DFT results

Experimentally, MgTa2O6 (P42/mnm) has an optical gap of 4.28 eV (at an unstated temperature, from the absorption edge in transmission, on a single crystal).
Q: What does PBEsol give for MgTa2O6 [P42/mnm] (+0.8% uniaxial strain along [110])?
A: The theoretical band gap is 2.9 eV.